ZnInAsTe in R3m; r²SCAN+rVV10; bulk modulus: 56 GPa
open-framework Si (Si24); r2SCAN meta-GGA; average volume per atom: 21.6 Å³ per atom [observed: Si (Fd-3m): volume 20.02 Å³/atom (diffraction)]
CoHf6N4 in Cmcm; r²SCAN+rVV10; average volume per atom: 13.2 Å³ per atom
CN in Pnnm, (100) surface; r2SCAN meta-GGA; E_surf: 0.55 J/m²
YIrSi in Pnma; r2SCAN meta-GGA; crystallographic density D_x: 9.56 g/cm³; energy relative to competing phases: -23 meV per atom; cohesion energy: 6.45 eV/atom; Fermi-level density of states: 0.33 per eV per atom
CuZnGaSe3 in Cm; HSE06 hybrid DFT; theoretical electronic band gap: 1.19 eV
Ti2Ta3Mo4 in P-3m1; r2SCAN meta-GGA; crystallographic density D_x: 11.46 g/cm³; energy relative to competing phases: 45 meV per atom; cohesion energy: 6.29 eV/atom; Fermi-level density of states: 1.04 per eV per atom
CaCl2 in Pbcn; r2SCAN meta-GGA; total magnetic moment per atom: 0.00 Bohr magnetons per atom
Si2Te in P2/c; HSE06+D3; ΔE_f: 0.04 eV/atom
MgAl10O16 (10-11) in R3m; r2SCAN meta-GGA (remark: may be polar); E_surf: 1.75 J/m²
CeHf3O8 in P-1; r²SCAN+rVV10; modulus of elasticity in shear: 74 GPa; Young's modulus E: 190 GPa
Sc2GaAs in Cmcm; phonons alone in PBEsol, at 300 K; electron mean free path at room temperature: 6.7 nm
Li2In2SiS6 in Cc; r2SCAN meta-GGA; modulus of elasticity in shear: 19 GPa; Young's modulus E: 47 GPa
Sc4Bi3Se in Cmmm; GGA-PBEsol; ΔE_f: -0.94 eV/atom
Sr3P2 in I-42d; r²SCAN+rVV10; bulk modulus: 38 GPa
Ag6(TeO6)(O2) in R-3; r²SCAN+rVV10; crystallographic density D_x: 7.45 g/cm³; energy relative to competing phases: 38 meV per atom; cohesion energy: 3.37 eV/atom
Zr3ZnO in Cmcm; Meep, on r²SCAN+rVV10; wire grid polarizer contrast ratio at 193 nm: 17.0 dB; WGP transmission T (λ = 193 nm): 27 %
ZnZr4N3 in P63/mmc; r2SCAN meta-GGA; root mean square Fermi velocity: 3.55 10⁵ m/s; ω_p,a: 3.36 eV; ω_p,b: 3.36 eV; Drude plasma frequency for E ∥ c: 2.84 eV
RaNb8O14 in Pbam; r2SCAN meta-GGA; theoretical electronic band gap: 0.30 eV
NiAs-type PtBi in P63/mmc; Eliashberg theory (on r²SCAN's linear response, with PBEsol's spin-orbit correction); γ (r2SCAN, with SOC correction if any): 3.36 mJ/(mol K²); anisotropic Eliashberg T_c (r2SCAN, with any spin-orbit correction): 1.1 K; electron-phonon interaction constant λ: 0.56; superconducting transition temperature from isotropic Eliashberg theory: 1.0 K; clean-limit London penetration depth: 38 nm; clean-limit coherence length (r2SCAN, with any SOC correction): 774 nm [observed: electron–phonon coupling constant 0.526 (by McMillan's formula from the critical temperature, on a single crystal), superconducting temperature 1.21 K (B8_1)]
Ba6PtCu (01-12) in R-3; r2SCAN meta-GGA; vacuum work function: 2.30 eV
Cd2AsI in Pna21; HSE06 hybrid DFT; theoretical electronic band gap: 1.56 eV
NaNiIO6 in P312; r²SCAN+U+rVV10; ΔE_f: -0.83 eV/atom
Ni4Be3Si in R-3m; r2SCAN meta-GGA; total magnetic moment per atom: 0.00 Bohr magnetons per atom
thortveitite-type In2Ge2O7 (110) in C2/m; r2SCAN meta-GGA; valence band maximum below the vacuum level: 7.73 eV
Y2Zn2Te in P-6m2; r²SCAN+rVV10; crystallographic density D_x: 6.02 g/cm³; energy relative to competing phases: 2 meV per atom; cohesion energy: 3.82 eV/atom; Fermi-level density of states: 0.58 per eV per atom
Ta2NiB2 in Immm; r2SCAN meta-GGA; width of the photon-energy interval showing hyperbolic behaviour: 0.00 eV; CIELAB chroma: 3; L* value: 74; CIELAB red–green component: 3; CIELAB b*: 1; minimum plasma energy over polarizations: 3.82 eV
Bi2WO6 in C2/m; r2SCAN meta-GGA; crystallographic density D_x: 9.31 g/cm³; energy relative to competing phases: 22 meV per atom; cohesion energy: 5.11 eV/atom [observed: Bi2WO6 (Pca21): density 9.5 g/cm³]
CuHg2AlTe4 (230) in Pmn21; r²SCAN+rVV10; E_surf: 0.32 J/m²
YB4 in P4/mbm; isotropic Eliashberg theory in r²SCAN; superconducting transition temperature from isotropic Eliashberg theory: 0.0 K
V2Cu in P21/m; r2SCAN meta-GGA; ΔE_f: 0.02 eV/atom
half-Heusler MnNiSb in F-43m; phonons alone in PBEsol, with the spins held in order, at 300 K; electron mean free path due to electron-phonon scattering at room temperature: 17.0 nm; ρ_ph(300 K): 9.19 μΩ·cm [observed: resistivity 23 μΩ cm (295 K)]